Simulation summary

Compound & Space group & Case & Theory & Remark & Calculated band gap [eV] & measured \\
\hline
La2Rh2Yb & Cmmm & - & DFT-PBE & - & 0.00 & - \\
defect chalcopyrite cadmium aluminum sulfide & I-4 & - & r²SCAN+rVV10 & - & 3.40 & band gap = 4.2 eV (tetragonal, approximate) \\
perovskite barium zirconium trisulfide & Pnma & - & DFT-HSE06 & - & 1.82 & band gap = 1.78 eV (powder, diffuse reflectance) \\
KB5C & Pm & - & GW (G₀W₀@r²SCAN) & - & 2.28 & - \\
Br2Sb2Sn & R-3m & start: r²SCAN & GW (G₀W₀@r²SCAN) & - & 1.04 & - \\
AlAs2Ga & P-4m2 & - & r²SCAN+rVV10 & - & 1.64 & - \\
Li2SrGeO4 & I-42m & - & evGW0 & - & 7.51 & - \\
potassium diiodoargentate(I) & I4/mcm & - & r²SCAN+rVV10 & - & 3.14 & - \\
thallous fluoride & Fm-3m & - & DFT-HSE06 & - & 2.86 & - \\
BiGaO3 & Pc & - & DD-r²SCANH with spin-orbit coupling & - & 4.35 & - \\
antimonyl iodide & Pnma & - & DFT-HSE06 & - & 1.92 & - \\
Tl8B2Se6BrCl & P3m1 & - & DFT-r2SCAN & - & 1.46 & - \\
H2NaRb & P4/nmm & - & DFT-HSE06 & - & 3.78 & - \\
Ba2FN & R-3m & - & DFT-HSE06 & - & 1.86 & - \\
Ra3S4Sn & Cmc2_1 & - & r²SCAN+rVV10 & - & 2.32 & - \\
AgInSe2 & R-3m & - & DFT-HSE06 & - & 0.14 & AgInSe2 (I-42d): band gap = 1.18 eV \\
AgAlCd2Te4 & I-42m & - & DD-r²SCANH with spin-orbit coupling & - & 1.90 & - \\
dipotassium disilicate & C2/c & - & an optimally tuned hybrid & - & 8.18 & - \\
Cs3Tl5 & C2/c & - & DFT-r2SCAN & - & 0.00 & - \\
Bi2I2Sn & R-3m & - & vdW-DF3-opt2 & - & 0.00 & - \\
SrMg2N2 & P-3m1 & - & DFT-HSE06 & - & 2.95 & - \\
Ni5ZnSe & P4/mmm & - & DFT-r2SCAN & - & 0.00 & - \\
DyNbO6Pb2 & R3 & - & DFT-HSE06 & 4f levels left out & 4.05 & - \\
La2Hg2Cd12Zn3 & R-3m & - & DFT-r2SCAN & - & 0.00 & - \\
ZrZn & Pm-3m & - & DFT-r2SCAN & - & 0.00 & - \\
Ra2SnO4 & I4/mmm & - & an optimally tuned hybrid with spin-orbit coupling & - & 4.48 & - \\
rhombohedral barium titanium oxide & - & - & DFT-HSE06 & - & 4.11 & BaTiO3 (perovskite, P4mm): band gap = 3.3 eV (approximate) \\
Cl2Lu2Os & R-3m & spin-restricted & vdW-DF3-opt2 & - & 0.00 & - \\
K2PdC2 & P-3m1 & - & r²SCAN+rVV10 & - & 1.55 & optical gap = 2.55 eV (at the absorption edge's inflection point, at an unstated temperature, by diffuse reflectance, on a powder) \\
BaNbO6Ta & Pc & - & DD-r²SCANH with spin-orbit coupling & - & 4.97 & - \\
I2Pb3Te2 & R-3m & - & DD-r²SCANH with spin-orbit coupling & - & 0.83 & - \\
IInTe & P3m1 & - & DFT-HSE06 & - & 1.80 & - \\